Simulation summary

PBE+D3(BJ) predicts that a sheet of HfTaSe2Te2 (space group Pm) (2 layers) has a ⟨d$_{NN}$⟩ of 2.682 Å, a vertical height h between the lowest and highest atoms of 9.882 Å and an avg. interlayer spacing of 6.395 Å.
GGA-PBE predicts that the (0001) surface of WRh3 (space group P63/mmc) (6.6 Å film) has a ⟨d$_{NN}$⟩ of 2.636 Å, a slab thickness between the outermost nuclei of 4.324 Å and a shortest nearest-neighbor distance of 2.614 Å.
PET-OMat-S (machine-learned potential) gives a neutral Sn-on-Ge antisite (SnGe) (site 1 of 3) in SnGe$_{3}$Si$_{2}$N$_{8}$ (space group Pm) (pure-element reservoirs, 42-atom supercell) a formation energy of 0.80 eV.
GGA-PBE gives HfSiC$_{2}$ (space group P3m1) a theoretical direct band gap of 0.960 eV.
rev-vdW-DF2 predicts that orthorhombic GeS (space group Pnma) has a lattice parameter a of 10.59 Å, a lattice parameter b of 3.687 Å, a c of 4.271 Å, a mass per unit volume of 4.168 g/cm3, a ⟨d$_{NN}$⟩ of 2.457 Å and an avg. interlayer spacing of 5.297 Å. Experimentally, GeS (Pnma) has a = 10.494, b = 3.642, c = 4.305 Å (orthorhombic layered, single crystal, 300 K, single-crystal XRD, on the paper's own axes) and a density of 4.2 g/cm³ (orthorhombic, B16 type).
revPBE+D3(BJ) gives Rb$_{2}$ClI (space group P4/mmm) an electron effective mass of 0.34 m_e.
GGA-PBEsol predicts that the (100) facet of CoFeMn (space group Fmm2) (film thickness 6.8 Å) has an E$_{vac}$ − E$_{F}$ of 4.06 eV.
PBE+U predicts that a neutral Ti vacancy (site 2 of 2) in Sr5ZrTi4O15 (space group R-3m) (25-atom cell) has a theoretical width of the largest electronic gap close to E$_{F}$ of 2.594 eV and a theoretical highest occupied to lowest unoccupied eigenvalue gap of 0.000 eV. In experiments on SrTi0.8Zr0.2O3 (alloy, Pm-3m), the band gap is 3.19 eV (nanostructure, UV-visible absorption onset).
GGA-PBEsol predicts that SnGeSeTe (space group R3m) has a G$_{H}$ of 29.77 GPa, a Young's modulus (Voigt–Reuss–Hill average) of 73.06 GPa, a C11 of 96.16 GPa, a C12 of 22.28 GPa and a C13 of 29.66 GPa.
PET-OMat-S (machine-learned potential) gives AlGa$_{5}$As$_{5}$Sb (space group P3m1) a G$_{H}$ of 34.34 GPa, a Young's modulus (Voigt–Reuss–Hill average) of 85.59 GPa, a C11 of 104.8 GPa, a C12 of 36.81 GPa, a C13 of 25.28 GPa and a C33 of 122.0 GPa.
PET-OMAD-S (machine-learned potential) predicts that the (010) facet of RuAs$_{4}$ (space group P2$_{1}$/c) (film thickness 10.2 Å) has a surface formation energy of 1.35 J/m².
GGA-PBEsol predicts that the (010) facet of TiHfS$_{4}$ (space group Cmmm) (film thickness 12.6 Å) has an E$_{vac}$ − E$_{F}$ of 6.11 eV.
GGA-PBEsol predicts that Th$_{2}$O$_{2}$SeS (space group P4mm) has a volume of 18.0 Å³/atom.
WC gives neutral interstitial H (H$_{\mathrm{i}}$) in GaLiSiO$_{4}$ (space group C2/m) (pure-element reservoirs, 28-atom supercell) (remark: doubtful: it includes the strain energy of another functional's geometry) a formation energy of 2.35 eV.
GGA-PBEsol predicts that the (11-20) surface of KGdO2 (space group R-3m) (7.0 Å film) has an ionisation energy of 3.31 eV.
GGA-PBEsol gives α-ZrSi (space group Pnma) (under -0.75% of biaxial strain in the (010) plane) a mean density of states in a window of roughly ±0.4 eV centred on E$_{F}$ of 0.318 states/eV per atom.
HSE06@PBE predicts that the (10-10) facet of 2H-GaAs (film thickness 3.5 Å) has an ionisation energy of 5.69 eV. Experiment gives GaAs (F-43m) an ionisation energy of 5.5 eV (sum of gap and electron affinity).
LAK gives B substituting for N in CaN2 (space group I4/mmm) (1 in 16) (remark: doubtful: it includes the strain energy of another functional's geometry) a substitution energy of -0.04 eV.
RPBE gives TiGeSi (space group Fdd2) (remark: doubtful: it includes the strain energy of another functional's geometry) an E$_{f}$ of -0.38 eV per atom.
DFT-LDA gives 1T-Sc$_{2}$CCl$_{2}$ a volume of 16.9 Å³/atom.
BLYP predicts that the (11-20) facet of YLaO$_{3}$ (space group P3m1) (film thickness 3.8 Å) has a theoretical direct band gap of 3.098 eV.
r²SCAN gives the (001) facet of CoIrGeSi (space group P2$_{1}$) (film thickness 4.8 Å) (remark: doubtful: it includes the strain energy of another functional's geometry) a surface formation energy of 1.24 J/m².
PET-MAD-S 1.6 (machine-learned potential) gives the (110) facet of B1 PbTe (film thickness 13.6 Å) a surface formation energy of 0.30 J/m².
PET-OMat-S (machine-learned potential) predicts that a neutral W-on-Se antisite (site 2 of 4) in WSSe (space group P3m1) (36-atom cell, from the pure elements) (remark: doubtful: it includes the strain energy of another functional's geometry) has a formation energy of 5.01 eV.